With PBEsol, we obtain for FeCo2Ga (space group Fm-3m) (+2.4% biaxial strain in the (001) plane) a magnetic moment of 1.3 Bohr magnetons per atom. In experiments on unstrained FeCo2Ga (Fm-3m), the saturation moment per atom is 1.292 μB.